Calculated properties

Q: What does r2SCAN+U give for Sr2Co2O5 (P1)?
A: The mean atomic volume is 13.1 A^3/atom.
Experimentally, Sr2Co2O5 (Ima2) has a volume of 13.36 Å³/atom (diffraction).

Task: estimate the r2SCAN+rVV10 result for CsKCd2As2 (P4mm).
Answer: mean atomic volume 29.5 A^3/atom